{"formula": "ZnIn₃AsSe₄", "sg": "P1, No. 1", "xc": "r2SCAN+rVV10", "bulk modulus [GPa]": 37}
{"formula": "TaV₂W₂Si₁₀", "sg": "I4/mmm, No. 139", "xc": "DFT (r2SCAN)", "bulk modulus [GPa]": 206}
{"formula": "ScNiIrSi3", "sg": "I4/mmm", "xc": "DFT (r2SCAN)", "bulk modulus [GPa]": 154}
{"formula": "YSc2Zn9", "sg": "R-3m", "xc": "DFT (r2SCAN)", "bulk modulus [GPa]": 92}
{"formula": "InSbS", "sg": "C2/m, No. 12", "xc": "r2SCAN+rVV10", "bulk modulus [GPa]": 20}
{"formula": "HP-Bi2O3", "sg": "P31c", "xc": "DFT (r2SCAN)", "bulk modulus [GPa]": 42, "measured": "bulk modulus = 32.8 GPa (equation of state from high-pressure diffraction)"}
{"formula": "Na₂Sr₄N", "sg": "I4₁/amd, No. 141", "xc": "DFT (r2SCAN)", "bulk modulus [GPa]": 18}
{"formula": "Sr₃GeO", "sg": "Pnma, No. 62", "xc": "r2SCAN+rVV10", "bulk modulus [GPa]": 51}
{"formula": "La₄OsSi", "sg": "P2₁/m, No. 11", "xc": "DFT (r2SCAN)", "bulk modulus [GPa]": 48}
{"formula": "RhBi2", "sg": "P21/c", "xc": "r2SCAN+rVV10", "bulk modulus [GPa]": 98}
{"formula": "NaBiTe₂", "sg": "R3̄m, No. 166", "xc": "DFT (r2SCAN)", "bulk modulus [GPa]": 30}
{"formula": "BaCu₂SnSe₄", "sg": "Ama2, No. 40", "xc": "r2SCAN+rVV10", "bulk modulus [GPa]": 44}
{"formula": "Ta₄C₂N", "sg": "R3̄m, No. 166", "xc": "DFT (r2SCAN)", "bulk modulus [GPa]": 295}
{"formula": "AgBiOS", "sg": "P4/nmm, No. 129", "xc": "r2SCAN+rVV10", "bulk modulus [GPa]": 92}
{"formula": "WC-type ZrSe", "sg": "P6̄m2, No. 187", "xc": "r2SCAN+rVV10", "bulk modulus [GPa]": 130}
{"formula": "Cu5O2(PO4)2", "sg": "P-1", "xc": "r2SCAN+U", "bulk modulus [GPa]": 77}
{"formula": "BaFeN₂", "sg": "Cmce, No. 64", "xc": "DFT (r2SCAN)", "bulk modulus [GPa]": 88}
{"formula": "MgSnAsP", "sg": "I2₁2₁2₁, No. 24", "xc": "r2SCAN+rVV10", "bulk modulus [GPa]": 59}
{"formula": "Sc₂ZrN₃", "sg": "Immm, No. 71", "xc": "DFT (PBEsol)", "bulk modulus [GPa]": 233}
{"formula": "Pd₇Ga", "sg": "Fm3̄m, No. 225", "xc": "DFT (r2SCAN)", "bulk modulus [GPa]": 183}
{"formula": "MnInTeO₆", "sg": "Pc, No. 7", "xc": "r2SCAN+U", "bulk modulus [GPa]": 176}
{"formula": "La₂InTe", "sg": "R3̄m, No. 166", "xc": "DFT (r2SCAN)", "bulk modulus [GPa]": 49}
{"formula": "parsonsite (Pb₂UO₂(PO₄)₂)", "xc": "DFT (r2SCAN)", "bulk modulus [GPa]": 45}
{"formula": "SrCdS₂", "sg": "Pnma, No. 62", "xc": "DFT (r2SCAN)", "bulk modulus [GPa]": 50}